First-principles data

GFN1-xTB (tight binding) run on rhombohedral WS2, -1.2% biaxial strain parallel to (0001) finished: electron band mass = 0.78 m_e
DFT-PBEsol run on Al2GaAs3 (P3m1) finished: electron band mass = 0.08 m_e
rev-vdW-DF2 run on SiC (P-6m2), +2% uniaxial strain along [1-100], other dimensions held finished: electron band mass = 0.37 m_e; vs observed: unstrained SiC (6H, P63mc): electron mass = 0.69 m_e
PBE+D3(BJ) run on NaCu3O2 (R-3m) finished: electron band mass = 2.89 m_e
DFT-PBEsol run on LaPbAlTiO6 (P42/mmc), -3% biaxial strain in the (001) plane (remark: doubtful) finished: electron band mass = 1.23 m_e
DFT-PBE run on Hf2S3O (P21), (001)-plane biaxial strain: +2.4%, cell clamped out of plane finished: electron band mass = 0.97 m_e
DFT-PBE run on SnZrSr2O6 (I4/m), at the lattice parameters of Ba2ZrSnO6 finished: electron band mass = 0.48 m_e
r2SCAN+D3(BJ) run on Cd2TeSe (Cm), +3% uniaxial strain along [010], other dimensions held finished: electron band mass = 0.09 m_e
r2SCAN+rVV10 run on Pb2ZrSnO6 (P4/mmm) finished: electron band mass = 0.29 m_e
PBE+D3(BJ) run on AlGaIn2S6 (Cm) finished: electron band mass = 0.45 m_e
DFT-PBEsol run on ordered Sn0.1Si0.4Ge0.5 (Cm), +0.8% axial strain in the [001] direction (remark: doubtful: the gap is so narrow that the bands may be inverted) finished: electron band mass = 0.23 m_e
SCAN run on PbHfBa2O6 (P4/mmm), +1.5% biaxial strain parallel to (001) finished: electron band mass = 0.20 m_e
DFT-PBE run on Ti2ZrPb3O9 (P4mm) finished: electron band mass = 0.97 m_e
MS2 run on ordered AlP0.25As0.75 (Amm2) finished: electron band mass = 0.31 m_e
DFT-PBEsol run on GaInY2O6 (P-6m2) finished: electron band mass = 0.37 m_e
DFT-PBE run on ordered Sb2Se1.5Te1.5, nanosheet (remark: doubtful: the gap is so narrow that the bands may be inverted) finished: electron band mass = 0.11 m_e
DFT-PBE run on Pb4SSeTe2 (Pmm2) (remark: doubtful) finished: electron band mass = 0.16 m_e
DFT (LDA) run on MoSeTe (R3m) finished: electron band mass = 0.52 m_e
mBJ run on ordered PbS0.5Se0.5 (C2/m) (remark: doubtful) finished: electron band mass = 0.20 m_e
DFT-PBE run on TaYO4 (P21), [001]–[010] shear strain: +3.38% finished: electron band mass = 1.61 m_e
GLLB-SC run on ordered Sn0.2Si0.8 (Cm), -0.5% biaxial strain parallel to (010) (remark: doubtful: the k-points may have missed a band edge, or a crossing of bands) finished: electron band mass = 0.28 m_e
r2SCAN+rVV10 run on monoclinic HfO2 finished: electron band mass = 1.29 m_e
DFT (LDA) run on ordered Mg0.6Zn0.4O (R-3m), +3% axial strain in the [0001] direction finished: electron band mass = 0.28 m_e
DFT-PBEsol run on Bi4KO6I (P6/mmm) finished: electron band mass = 0.33 m_e
WC run on vacancy-ordered double perovskite PtCs2Cl6, +1% axial strain in the [111] direction finished: electron band mass = 0.89 m_e
r2SCAN+D3(BJ) run on CuAu-ordered GaAs0.5P0.5, (001)-plane biaxial strain: -4.5%, cell clamped out of plane finished: electron band mass = 0.31 m_e
DFT-PBEsol run on CdZnGe2O6 (R3) finished: electron band mass = 0.19 m_e
DFT (LDA) run on ZnMg2CdS3Se (Cm), (001)-plane biaxial strain: +2.4%, cell clamped out of plane finished: electron band mass = 0.16 m_e
WC run on CdIn2S4 (Fd-3m) finished: electron band mass = 0.09 m_e; vs observed: electron mass = 0.19 m_e (single crystal, density-of-states mass from Seebeck and Hall measurements)
DFT (LDA) run on ordered Ge1.5Si1.5N4 (C2), +2.4% [001] uniaxial strain, lateral dimensions fixed finished: electron band mass = 0.37 m_e
DFT (LDA) run on fluorite CaF2 finished: electron band mass = 0.55 m_e
PBE+D3(BJ) run on Li2TeO3 (C2/c), -1.2% biaxial strain in the (001) plane finished: electron band mass = 1.48 m_e